crystal  space group  system  method  remark  result  experimental value
Hf3Zn2Ga  #164  -  DFT-LDA  -  D(E) averaged from about 0.2 eV below to about 0.2 eV above EF 0.675 states/eV per atom  -
RuO2  #136  -  mBEEF  -  volume 10.4 Å3/atom  volume = 10.46 Å³/atom (diffraction)
RbLiO  P4/nmm  -  B3PW91  -  computed band gap 2.31 eV  -
In5As4Sb  R3m  -1.5% uniaxial strain along [11-20]  r2SCAN meta-GGA  without LO-TO splitting  highest optical phonon frequency at Γ 224 1/cm  -